Simulation summary

At the r2SCAN+D3(BJ) level, antimony on the sulfur site (site 1 of 4) in ordered W₀.₂₅Mo₀.₇₅S₂ (Pmm2) (substituted fraction x = 1/16) shows a lattice constant a of 3.178 Å, a lattice parameter b of 12.58 Å, a unit-cell edge length c of 5.514 Å, a ⟨d⟩ from the doped site to its 3 NNs of 2.770 Å and an atomic volume change ΔΩ/Ω_0 of 2.729 %.
At the r²SCAN level, K substituting for Sr in Sr2NiTeO6 (I4/m) (1 in 10) (remark: not the ground state) shows a lattice constant a of 5.554 Å, a unit-cell edge length c of 7.978 Å, a ⟨d⟩ from the doped site to its 8 NNs of 2.782 Å and an atomic volume change ΔΩ/Ω_0 of -0.522 %.
According to GGA-PBEsol, fcc Cu has a lattice constant a of 3.564 Å, a density of 9.320 g/cc, an average distance from each atom to its closest neighbor of 2.520 Å and a mean interatomic distance between copper and its 12 nearest neighbouring atoms of 2.520 Å. In the lab, it shows a = 3.615 Å (polycrystal, electropolished, commercial-purity copper M1, X-ray diffraction) and a density of 8.96 g/cm³ (cubic, 298 K).
At the r²SCAN level, sulfur on the arsenic site in As₂Cu₄Sr (R-3m) (x_S = 12.5%) shows a lattice constant a of 4.138 Å, a unit-cell edge length c of 23.70 Å, a ⟨d⟩ from the doped site to its 4 NNs of 2.419 Å and an atomic volume change ΔΩ/Ω_0 of -0.618 %.
According to r²SCAN, gallium on the aluminum site (3-fold site) in Al₅Ba₅Pb (P-6m2) (substituted fraction x = 1/15) (remark: doubtful: the k-mesh, or the interpolation on it, may be too coarse) has a lattice constant a of 6.093 Å and a unit-cell edge length c of 11.17 Å.
At the r²SCAN level, MgZn2O3 (Imm2) shows a lattice constant a of 3.235 Å, a lattice parameter b of 9.670 Å and a unit-cell edge length c of 4.539 Å.
According to GGA-PBE, phosphorus on the carbon site (next to 4 Ta) in C₂SiTa (P6₃mc) (substituted fraction x = 1/24) has a lattice constant a of 3.221 Å, a unit-cell edge length c of 22.22 Å, a ⟨d⟩ from the doped site to its 4 NNs of 2.406 Å and an atomic volume change ΔΩ/Ω_0 of 0.667 %.
At the GGA-PBE level, β-NaS shows a lattice constant a of 4.507 Å, a unit-cell edge length c of 10.28 Å, a density of 2.022 g/cc, an average distance from each atom to its closest neighbor of 2.538 Å and a smallest interatomic separation of 2.169 Å. In the lab, it shows a = 4.494, c = 10.228 Å (β, Li2O2 type, X-ray diffraction) and a density of 2.05 g/cm³ (β, Li2O2 type).
According to GGA-PBE, CrTe₃Zn₂ (Imm2) has a lattice constant a of 4.330 Å, a lattice parameter b of 13.21 Å, a unit-cell edge length c of 6.269 Å, a density of 5.239 g/cc, an average distance from each atom to its closest neighbor of 2.678 Å and a smallest interatomic separation of 2.674 Å.
At the GGA-PBE level, CuLiO (I4/mmm) shows a lattice constant a of 8.512 Å, a unit-cell edge length c of 3.873 Å, a density of 4.094 g/cc, an average distance from each atom to its closest neighbor of 1.899 Å and a smallest interatomic separation of 1.864 Å. Experiment gives CuLiO (I4/mmm) a = 8.514, c = 3.809 Å (diffraction).
According to GGA-PBE, Se₂Te (P4₃2₁2) has a lattice constant a of 6.522 Å and a unit-cell edge length c of 9.184 Å.
At the GGA-PBEsol level, phosphorus on the carbon site (site 2 of 5) in BC₇Cs (Amm2) (x_P = 3.57%) shows a lattice constant a of 5.976 Å, a lattice parameter b of 5.121 Å, a unit-cell edge length c of 8.877 Å, a ⟨d⟩ from the doped site to its 3 NNs of 1.701 Å and an atomic volume change ΔΩ/Ω_0 of 3.385 %.
At the GGA-PBEsol level, an atomically thin sheet of BrCdI (biaxially strained in-plane by -0.8%) shows a lattice constant a of 4.073 Å and a thickness between the outermost atoms of 3.275 Å.
At the rev-vdW-DF2 level, tin on the antimony site (site 2 of 2) in GeSb₂Se₂Te₂ (R3m) (substituted fraction x = 1/8) shows a lattice constant a of 4.145 Å, a unit-cell edge length c of 40.00 Å, a ⟨d⟩ from the doped site to its 6 NNs of 3.030 Å and an atomic volume change ΔΩ/Ω_0 of -0.513 %.
At the r²SCAN level, copper on the cobalt site in As₂Co₂Cs (I4/mmm) (substituted fraction x = 1/10) shows a lattice constant a of 3.835 Å, a unit-cell edge length c of 14.89 Å, a ⟨d⟩ from the doped site to its 4 NNs of 2.369 Å and an atomic volume change ΔΩ/Ω_0 of 1.752 %.
According to DFT-LDA, gallium on the silicon site in HgLi₄Rh₂Si (R3m) (substituted fraction x = 1/4) has a lattice constant a of 4.179 Å, a unit-cell edge length c of 20.86 Å, a ⟨d⟩ from the doped site to its 8 NNs of 2.543 Å and an atomic volume change ΔΩ/Ω_0 of 0.859 %.